Experimentally, CdTe (F-43m) has a volume of 34.01 Å³/atom (diffraction).
Task: estimate the r²SCAN result for wurtzite CdTe in P63mc.
Answer: V/N 35 Å³ per atom

Task: estimate the GGA-PBEsol result for MoHfN2 in #187.
Answer: V/N 11 Å³ per atom